{"compound": "cotunnite-type CaH2", "space_group": "Pnma", "experimental value": "volume 12.25 Å³/atom (150 K, diffraction)", "method": "TPSS", "volume [Å³ per atom]": 11.6}
{"compound": "BeZn2S3", "space_group": "R3m", "method": "DFT (PBEsol)", "volume [Å³ per atom]": 17.5}
{"compound": "TiNiCu", "space_group": "I4mm", "method": "hybrid DFT (HSE06)", "volume [Å³ per atom]": 12.7}
{"compound": "YLu2F3Br6", "space_group": "C2/m", "system": "-1% uniaxial strain along [001]", "method": "rVV10", "volume [Å³ per atom]": 27.6}
{"compound": "YBiO4", "space_group": "P2/c", "method": "DFT (PBEsol)", "volume [Å³ per atom]": 13.0}
{"compound": "MgAg2GeO4", "space_group": "I-4", "method": "HISS", "volume [Å³ per atom]": 13.7}
{"compound": "AgBGeO4", "space_group": "I-4", "method": "DFT (r2SCAN)", "volume [Å³ per atom]": 12.0}
{"compound": "SrMgAu2", "space_group": "P4/mmm", "method": "DFT (PBEsol)", "volume [Å³ per atom]": 21.9}
{"compound": "GaAs (gallium arsenide)", "space_group": "I4mm", "experimental value": "GaAs (F-43m): volume 22.59 Å³/atom (diffraction)", "method": "HISS", "volume [Å³ per atom]": 20.0}
{"compound": "CsLi2TaS4", "space_group": "I-42m", "method": "hybrid DFT (HSE06)", "volume [Å³ per atom]": 26.5}
{"compound": "WTiZrSnS8", "space_group": "P-1", "method": "PET-MAD-S 1.6 (machine-learned potential)", "volume [Å³ per atom]": 22.0}
{"compound": "Sc2SnSi3O11", "space_group": "P1", "method": "rVV10", "volume [Å³ per atom]": 14.7}
{"compound": "zincblende mercury telluride", "system": "at 2 GPa", "experimental value": "HgTe (F-43m) at ambient pressure: volume 33.70 Å³/atom (diffraction)", "method": "r2SCANh", "volume [Å³ per atom]": 33.7}
{"compound": "TlNbOBr4", "space_group": "C2", "system": "at 4 GPa", "method": "rVV10", "volume [Å³ per atom]": 24.4}
{"compound": "MgCdZn2Se4", "space_group": "I-42m", "method": "CAM-B3LYP", "volume [Å³ per atom]": 25.3}
{"compound": "KBa2BiO5", "space_group": "Immm", "method": "DFT (PBEsol)", "volume [Å³ per atom]": 18.5}
{"compound": "HfTeH2", "space_group": "R3m", "method": "PBEsol+D3(BJ)+SOC", "volume [Å³ per atom]": 12.8}
{"compound": "As2Se3 (arsenic triselenide)", "space_group": "P-3m1", "experimental value": "As2Se3 (P21/c): volume 25.93 Å³/atom (diffraction)", "method": "r2SCAN+D3(BJ)", "volume [Å³ per atom]": 23.3}
{"compound": "WIn2BiO8", "space_group": "Cmmm", "method": "hybrid DFT (HSE06)", "volume [Å³ per atom]": 12.9}
{"compound": "InGa2B2As5", "space_group": "R3m", "method": "PET-MAD-S 1.6 (machine-learned potential)", "volume [Å³ per atom]": 20.0}
{"compound": "InNbO4 (indium niobate)", "space_group": "I-4m2", "experimental value": "InNbO4 (P2/c): volume 11.96 Å³/atom (diffraction)", "method": "DFT (r2SCAN)", "volume [Å³ per atom]": 14.0}
{"compound": "RbScTe2", "space_group": "P63/mmc", "system": "-0.8% biaxial strain in the (0001) plane", "method": "DFT (PBEsol)", "volume [Å³ per atom]": 32.4}
{"compound": "InB3N3P", "space_group": "R3m", "method": "DFT (r2SCAN)", "volume [Å³ per atom]": 9.6}
{"compound": "Zr2RuCo3", "space_group": "R-3m", "method": "HISS", "remark": "doubtful: the cells may be in different spin or electronic states, so their differences needn't come from the stated change", "volume [Å³ per atom]": 13.9}
{"compound": "Ba2SrAs2", "space_group": "P-3m1", "system": "+1.5% biaxial strain in the (0001) plane", "method": "DFT (PBEsol)", "volume [Å³ per atom]": 35.6}
{"compound": "6H-zinc sulfide", "system": "at 1.5 GPa", "experimental value": "ZnS (4-layer polytype, P63mc) at ambient pressure: volume 19.81 Å³/atom (diffraction)", "method": "DFT (r2SCAN)", "volume [Å³ per atom]": 19.2}
{"compound": "cubic perovskite lithium tantalate", "experimental value": "LiTaO3 (R3c): volume 10.57 Å³/atom (293 K, diffraction)", "method": "revTPSS", "volume [Å³ per atom]": 12.3}
{"compound": "ZrV4W", "space_group": "F-43m", "system": "at 3 GPa", "method": "DFT-LDA", "volume [Å³ per atom]": 14.3}
{"compound": "FeNbF6", "space_group": "Fm-3m", "system": "-0.5% biaxial strain in the (001) plane", "experimental value": "unstrained FeNbF6 (R-3): volume 14.92 Å³/atom (diffraction)", "method": "DFT (r2SCAN)", "volume [Å³ per atom]": 15.9}
{"compound": "Pt2CuAl", "space_group": "I4/mmm", "method": "DFT (PBEsol)", "volume [Å³ per atom]": 13.6}
{"compound": "LaZn3Ga", "space_group": "I4mm", "method": "WC", "volume [Å³ per atom]": 18.7}
{"compound": "IrSiS", "space_group": "P2_1/c", "method": "GAM", "volume [Å³ per atom]": 16.3}